{"formula": "Sb2SeTe2", "case": "two-dimensional (2D) nanosheet, biaxial in-plane strain ε = +1.2%", "xc": "PBEsol", "remark": "without LO-TO splitting", "highest optical phonon frequency at Γ [cm^-1]": 181}
{"formula": "rock-salt RbI", "case": "at 4.5 GPa", "xc": "PBEsol", "volume [Å³/atom]": 38.6, "experimental value": "RbI (Fm-3m) at ambient pressure: volume 49.21 Å³/atom (diffraction)"}